According to r²SCAN, Mg3BN3 (P63/mmc) has a bulk modulus B of 108 GPa.
According to r2SCAN+rVV10, Al₂Si₂O₅(OH)₄·H₂O (P1) has an enthalpy of formation of -2.2 eV/atom.
At the r²SCAN level, MgAlV3N5 (P3m1) shows an enthalpy of formation of -1.3 eV/atom.
According to r²SCAN, orthorhombic barium indate has a mass density of 6.33 g/cm3, a formation energy ΔE_cp relative to the most competing phases of 1 meV/atom and a cohesive energy of 4.88 eV/atom.
At the r²SCAN level, MoPtAl6 (P4/nmm) shows an enthalpy of formation of -0.4 eV/atom.
At the r2SCAN+rVV10 level, KBiHfS₄ (P2₁/m) shows a total magnetic moment per atom of 0.0 μB/atom.
According to r²SCAN, Lu₂Hf₄O₁₁ (Cm) has an enthalpy of formation of -3.8 eV/atom.
At the r2SCAN+rVV10 level, BaSbSe₂F (P1̄) shows a volume per atom of 27 Å³/atom. In experiments on it, the volume is 26.88 Å³/atom (293 K, diffraction).
At the r2SCAN+U level, NaLiFeO3 (Fdd2) shows a calculated band-gap energy of 0.8 eV.
According to PBEsol+DMFT at 600 K, Sr2MgMn2Sb2O2 (I4/mmm) (double counting: following, kelvin: 600) has a relative spectral weight of the magnetic ions at the poorer edge of that gap of 27 %.
According to r²SCAN, Na₃PSe₂S₂ (P2₁2₁2) has a mass density of 2.91 g/cm3, a formation energy ΔE_cp relative to the most competing phases of 6 meV/atom and a cohesive energy of 3.18 eV/atom.
At the r2SCAN+rVV10 level, CsRbNi₂I₆ (P6₃/mmc) shows a max. atomic moment of 1.35 μ_B, a saturation magnetisation μ_0M_s of 0.00 T and an E(lowest non-FM order) − E(FM) of -144 meV per magnetic atom.
According to PET-MAD, harmonic (on a structure that the potential relaxed and DFT didn't), HgCdO₂ (Cm) has a lowest zone-center optical phonon frequency (MLIP, imaginary shown as negative) of -15 cm-1, a highest zone-centre mode wavenumber from an ML force field neglecting LO/TO splitting of 721 cm-1, a lowest phonon frequency at cell-doubling wavevectors from a machine-learning potential (negative if imaginary) of -15 cm-1, a frequency of the most unstable phonon mode with a machine-learned interatomic potential (negative, or 0 if all modes are stable) of -15 cm-1 and a MLIP maximum phonon frequency of 721 cm-1.
According to r2SCAN+rVV10, Li₅BiI₂ (P6₃/mmc) has a total magnetic moment per atom of 0.0 μB/atom.
According to r²SCAN, K2LiCoH6 (Fm-3m) has a calculated minimum vertical gap between the valence and conduction bands of 2.06 eV.
According to HSE, MoTeSe (P3m1) has a calculated minimum vertical gap between the valence and conduction bands of 0.46 eV.
At the r²SCAN level, LaIr₃Ga₂ (P6/mmm) shows a mass density of 13.40 g/cm3, a cohesive energy of 5.91 eV/atom and a DOS at the Fermi level of 0.56 per eV per atom.
At the r2SCAN+U level, Li₅CuFeCl₈ (Immm) shows a max. atomic moment of 3.60 μ_B, a saturation magnetisation μ_0M_s of 0.00 T and an E(lowest non-FM order) − E(FM) of -11 meV per magnetic atom.
At the r²SCAN level, Zr₃Mo₂Ge₃B (P6₃/mcm) shows a mass density of 7.97 g/cm3, a formation energy ΔE_cp relative to the most competing phases of 43 meV/atom, a cohesive energy of 5.82 eV/atom and a DOS at the Fermi level of 0.44 per eV per atom.
According to r²SCAN, Pt₂InAl₂ (P3̄m1) has a total magnetic moment per atom of 0.0 μB/atom.
According to r²SCAN, CsKTa₂O₆ (C2/m) has a volume per atom of 17 Å³/atom.
According to r2SCAN+rVV10, K2PdBr3F3 (R3m) has a mass density of 3.66 g/cm3, a formation energy ΔE_cp relative to the most competing phases of 88 meV/atom and a cohesive energy of 3.14 eV/atom.
According to r²SCAN, Ti3Te (I-4) has a max. atomic moment of 0.13 μ_B, a saturation magnetisation μ_0M_s of 0.03 T, a modulus of the electron spin polarization P(E_F) of 12 % and an E(lowest non-FM order) − E(FM) of 1 meV per magnetic atom.
According to r²SCAN, Cs₂AgBiF₆ (Fm3̄m) has a volume per atom of 20 Å³/atom.
According to PBEsol+DMFT at 600 K, SrCo(TeO₃)₂ (P2₁/c) (double counting: following, kelvin: 600) has a smaller of the magnetic-ion shares of the valence and conduction band edge states in DMFT, taken as 0 when no gap exists or a wide band sets it of 4 % and a mean long-time local moment on cobalt in dynamical mean-field theory of 2.9 μ_B.
According to r²SCAN, BaRu(CN)₂ (P2₁/m) has an enthalpy of formation of -0.2 eV/atom.
According to r²SCAN, hexagonal nickel(II) telluride has a mass density of 8.36 g/cm3, a formation energy ΔE_cp relative to the most competing phases of 46 meV/atom, a cohesive energy of 3.61 eV/atom and a DOS at the Fermi level of 0.62 per eV per atom. In experiments on it, the density is 8.5 g/cm³ (NiAs type, X-ray density, X-ray powder diffraction) and the cohesive energy is 660 kJ/mol (heats of formation).
According to r²SCAN, NaGeAsO₅ (P1) has a total magnetic moment per atom of 0.0 μB/atom.
At the GGA-PBE level, EuCoGe₃ (I4mm) shows a max. atomic moment of 6.65 μ_B, a saturation magnetisation μ_0M_s of 0.00 T, a modulus of the electron spin polarization P(E_F) of 0.0 % and an E(lowest non-FM order) − E(FM) of -11 meV per magnetic atom.
According to HSE, LiYPdSn (F4̄3m) has an enthalpy of formation of -0.9 eV/atom.
At the r²SCAN level, Na₂ZnS₂ (P4̄m2) shows a volume per atom of 19 Å³/atom.
At the r2SCAN+U+rVV10 level, KMn₂O₃(OH) (P1̄) shows an enthalpy of formation of -1.8 eV/atom.